In4Pd2LaBa in Amm2 / r2SCAN / mean atomic volume 25.3 Å³ per atom
CdCaRbBr5 in C2/c / r²SCAN+rVV10 / mean atomic volume 35.5 Å³ per atom
Zn6Pd5Mn in Immm / r2SCAN / mean atomic volume 14.0 Å³ per atom
Ni5NbTi6 in Cmmm / r2SCAN / mean atomic volume 13.9 Å³ per atom
RuKCs2F6 in Fm-3m / r2SCAN / mean atomic volume 18.8 Å³ per atom
Ba4Sr3Mg in P4/mmm / r2SCAN / mean atomic volume 57.4 Å³ per atom
C6H14CuN2O5 in C2/c / r²SCAN+rVV10 / mean atomic volume 8.2 Å³ per atom; vs observed: volume 8.56 Å³/atom (193 K, diffraction)
ScHf2Rh in Immm / r2SCAN / mean atomic volume 19.9 Å³ per atom
Fe2WV in P4/mmm / r2SCAN / mean atomic volume 13.1 Å³ per atom
CrCoLi2O4 in P2/m / r²SCAN+U / mean atomic volume 8.4 Å³ per atom
Ba4SrAg in P21/m / r2SCAN / mean atomic volume 55.0 Å³ per atom
InNaPo2 in I4/mcm / r²SCAN+rVV10 / mean atomic volume 33.0 Å³ per atom
CoZrHfAs in P21/m / r2SCAN / mean atomic volume 17.4 Å³ per atom
FeCu2Cl6 in Ima2 / r²SCAN+U+rVV10 / mean atomic volume 23.9 Å³ per atom
C2H8INS in P21/c / r²SCAN+rVV10 / mean atomic volume 11.9 Å³ per atom; vs observed: volume 11.91 Å³/atom (150 K, diffraction)
CaZn2GaGe in Imm2 / r2SCAN / mean atomic volume 18.8 Å³ per atom
MnIrGe2 in C2/m / r2SCAN / mean atomic volume 15.6 Å³ per atom
Cs2CeBi2S6 in C2/m / r²SCAN+rVV10 / mean atomic volume 32.2 Å³ per atom
AlIrSc2 in P4/mmm / r2SCAN / mean atomic volume 17.9 Å³ per atom
Sr6Pd2N in P21/c / r2SCAN / mean atomic volume 32.5 Å³ per atom
CuMn5O12 in C2/m / r²SCAN+U+rVV10 / mean atomic volume 10.4 Å³ per atom
Ni4Ti3Zr2 in P21/c / r2SCAN / mean atomic volume 15.4 Å³ per atom
Pd5La3 in Cmcm / r2SCAN / mean atomic volume 22.1 Å³ per atom
C16H11Cl7CoN3 in P-1 / r²SCAN+rVV10 / mean atomic volume 12.4 Å³ per atom
Na3SbO9P2 in P212121 / r2SCAN / mean atomic volume 13.4 Å³ per atom
Sn3CaTe4 in Cmmm / r²SCAN+rVV10 / mean atomic volume 32.1 Å³ per atom
Zn13Ca in Fm-3c / r2SCAN / mean atomic volume 15.5 Å³ per atom
GdLi3As2 in P-3m1 / r2SCAN / mean atomic volume 17.8 Å³ per atom
Ba(O2)5 in P4/mmm / r²SCAN+rVV10 / mean atomic volume 17.6 Å³ per atom
PaCs2OCl5 in I4mm / r²SCAN+rVV10 / mean atomic volume 31.3 Å³ per atom
ZrTiSbP in P-6m2 / r2SCAN / mean atomic volume 19.6 Å³ per atom
RhMg2 in Pnma / r2SCAN / mean atomic volume 16.4 Å³ per atom